Formula, Case, Theory, Remark, Largest spin moment on one atom [μB], Energy relative to the unstrained cell [meV/atom], "Uniaxial stress, positive in tension [GPa]", experiment
double perovskite LiLa₂RuO₆, uniaxial strain ε = +0.75% along [010], DFT (PBE), not the ground state, 1.475, 0.164, 0.541, "unstrained LiLa2RuO6 (P21/c): ordered moment = 2.2 μB (powder, for Ru, neutron diffraction)"